With HSE06, we obtain for Mg3Cd3Se5Te in P3m1, no. 156 a calculated lowest direct bandgap of 1.369 eV.

With PBEsol, we obtain for TiVMo2O6 in R3, no. 146 (ε_biax = +2.4% in the (0001) plane) (remark: doubtful: it relaxed to a cell whose proportions differ from the given one's by over 8%) a density of states within about 0.2 eV of the Fermi energy of 0.485 states/eV per atom, a spin polarisation near the Fermi level of -45.21 %, a maximum local spin moment of 1.107 μB, a total energy per atom referenced to zero strain of 7.782 meV/atom and a ⟨σ∥⟩ (tension positive) of 4.997 GPa.

With r²SCAN, we obtain for Cs2Na2Mg4As3P in I4mm (at 8 GPa) a calculated lowest direct bandgap of 1.545 eV.

Calculations on Ti2Pt2GeSi in R3m, no. 160 (ε_biax = -2% in the (0001) plane) with PBEsol (remark: doubtful) yield a static relative permittivity of 23.1.

Calculations on aluminum monotelluride in R3m, no. 160 with MACE-MPA-0+D3(BJ) (machine-learned potential) yield a volume of 30.7 Å3/atom.

With HSE06+D3, we obtain for β-GaSe in P63/mmc (+1% biaxial strain in the (10-10) plane) (remark: without LO-TO splitting) a highest Γ-point phonon frequency of 309 cm⁻¹. As measured, unstrained GaSe (hexagonal layered (beta), P63/mmc) has a highest zone-centre phonon of 306.4 cm⁻¹ (single crystal, Raman scattering).

With AM05, we obtain for HfSiC2 in Pmc21, no. 26 (ε_biax = -2.4% in the (001) plane) a volume of 12.4 Å3/atom.

Calculations on alpha-tin monosulfide (2 GPa) with HSE06 yield a calculated lowest direct bandgap of 1.358 eV. Measurements on SnS (alpha-SnS, orthorhombic Pnma) at ambient pressure find a smallest direct gap of 1.39 eV (single crystal, 27 K, spectroscopic ellipsometry).

With r²SCAN, we obtain for InCu2Sn4 in R-3m, no. 166 (ε_biax = +2% in the (11-20) plane) a lattice parameter c of 28.45 Å, a density of 7.262 g/cm³, an average nearest-neighbor distance of 2.757 Å, a shortest bond length from In to its first coordination sphere of 2.847 Å, a longest center-to-vertex distance in the In coordination polyhedron of 3.162 Å and an out-of-plane strain ε⊥ for the (11-20) orientation of -2.001 %.

Calculations on TiVMoSnS8 in P2/m, no. 10 with LDA yield a density of states within about 0.4 eV of the Fermi energy of 0.592 states/eV per atom, a spin polarisation near the Fermi level of 26.49 % and a maximum local spin moment of 0.961 μB.

Calculations on Cu2HgSiSe4 in I-42m with PBEsol yield an elastic stiffness constant C44 of 34.47 GPa, a highest Γ-point phonon frequency of the simulation cell of 398.5 cm⁻¹, a Hill-averaged Poisson ratio of 0.339, a speed of sound (longitudinal, polycrystalline) of 4.034 km s⁻¹, a polycrystalline transverse sound velocity of 1.991 km s⁻¹ and a Debye temperature (elastic) of 237.3 K.

With r²SCAN, we obtain for In4HgSeTe2 in P2/m, no. 10 (4 GPa) (remark: without LO-TO splitting) a highest Γ-point phonon frequency of 144 cm⁻¹.

With HSE06, we obtain for SrCu4Sb2 in R-3m, no. 166 (same cell size and shape as SrCu4As2) a density of states within about 0.2 eV of the Fermi energy of 0.181 states/eV per atom.

With LDA, we obtain for Ni8Sn in I4/mmm, no. 139 (ε_biax = +3% in the (001) plane) (remark: doubtful) a volume of 11.1 Å3/atom.

With PBEsol, we obtain for Sn4SiGe5 in Imm2, no. 44 (ε_biax = -1% in the (010) plane) (remark: without LO-TO splitting) a highest Γ-point phonon frequency of 343 cm⁻¹.

Calculations on In2Ga5As7 in I-4m2, no. 119 with PBEsol yield a volume of 24.2 Å3/atom.